As measured, unstrained ZrO2 (tetragonal, P42/nmc) has a band gap of 5.8 eV.
Task: estimate the PBE0@PBE result for tetragonal zirconium(IV) oxide ((001) biaxial strain, ε = -3%).
Answer: calculated E_g 7.0 eV

Task: estimate the DFT-PBEsol result for cubic CaTaFe4 [F-43m].
Answer: formation energy from the elements 0.1 eV/atom

Task: estimate the hybrid DFT (HSE06) result for cubic Tl3CeF6 [Fm-3m] (external pressure of 2 GPa).
Answer: net magnetic moment μ 0.1 Bohr magnetons per atom

Q: What does MACE-MPA-0 (machine-learned potential) give for trigonal Al3NPAs [P3m1]?
A: The bulk modulus is 96 GPa.

Experiment gives unstrained Mn2O3 (Pbca) an ordered moment of 4.2 μB (for Mn, 2 K, neutron powder diffraction).
Q: What does DFT-PBEsol give for Mn2O3 [Ia-3] (+0.75% uniaxial strain along [001])?
A: The largest local magnetic moment (spin contribution) is 3.281 μB, the total energy per atom referenced to zero strain is 0.350 meV atom⁻¹ and the stress along the uniaxial loading direction (positive for tension) is 1.558 GPa.

Task: estimate the DFT-PBE result for orthorhombic Ca5Ni14B10 [Fmmm].
Answer: largest local magnetic moment (spin contribution) 0.000 μB

Q: What does HSE06@PBE give for cubic Li6NBr3 [Fm-3m] (external pressure of 12 GPa)?
A: The calculated minimum direct energy gap is 3.670 eV.

Task: estimate the DFT-PBEsol result for orthorhombic HfNb2TiO8 [Cmm2] (+4.5% biaxial strain parallel to (010), zero out-of-plane strain).
Answer: average distance from each atom to its closest neighbor 2.020 Å, minimum distance from Nb to its nearest neighbors 1.961 Å and maximum first-shell Nb–neighbour separation r_max 2.196 Å

In experiments on CdSe (P63mc), a = 6.05 Å and the density is 5.684 g/cm³ (hexagonal 6mm).
Q: What does DFT (LDA) give for wurtzite CdSe [P63mc]?
A: The lattice parameter along the a axis is 4.259 Å, the c is 6.961 Å, the mass density is 5.812 g/cm3 and the average distance from each atom to its closest neighbor is 2.608 Å.

Task: estimate the DFT-PBE result for monoclinic GaIn2BAs4 [Cm] (external pressure of 4 GPa).
Answer: volume 22 A^3/atom

Q: What does DFT (LDA) give for BeCdNCl [P3m1]?
A: The volume is 16 A^3/atom.

Task: estimate the DFT-PBE result for AuInAs2 [P4/mmm].
Answer: formation energy from the elements 0.3 eV/atom

Q: What does DFT-PBE give for PbHgSSe [Pmm2] (remark: doubtful)?
A: The DOS within ~0.2 eV of E_F is 0.103 states/eV per atom.

Task: estimate the HSE06@PBE result for rhombohedral Rb4CdAsP [R3m].
Answer: calculated minimum direct energy gap 1.299 eV

Task: estimate the PET-OMat-S (machine-learned potential) result for cubic CoCu2 [Fm-3m].
Answer: Hill-averaged shear modulus G_H 11.12 GPa, Young's modulus (Voigt–Reuss–Hill average) 32.26 GPa, elastic stiffness coefficient c11 117.2 GPa, elastic stiffness coefficient c12 102.9 GPa, elastic stiffness coefficient c44 14.96 GPa and ν (Hill average) 0.450

Task: estimate the CHGNet 0.3.0 (machine-learned potential) result for rhombohedral ZrCrCN [R3m] (external pressure of 5 GPa).
Answer: volume 10 A^3/atom